Task: estimate the r²SCAN result for La6Co2Al in Immm.
Answer: cell volume per atom 28.3 Å^3/atom

Q: What does r²SCAN give for tetragonal calcium magnesium zinc oxide CaMg6ZnO8 in P4/mmm, tetragonal?
A: The m_e* (DOS) is 0.36 m0, the N_c at 300 K is 5.5e+18 cm^-3, the splitting between the lowest and second-lowest conduction bands is 2.50 eV, the effective mass (holes) is 0.93 m0, the density-of-states mass m_d* for holes is 2.1 m0 and the N_v at 300 K is 7.7e+19 cm^-3.

Q: What does r²SCAN give for FeNi2 in Cm?
A: The μ_0M is 1.52 T and the P(E_F) is -66 %.
As measured, FeNi2 (alloy, Fm-3m) has a saturation moment per atom of 1.444 μB (2 K, SQUID).

Q: What does r²SCAN give for hexagonal strontium manganese nitride Sr6MnN5 in P6_3/mcm, hexagonal?
A: The bulk modulus is 68 GPa.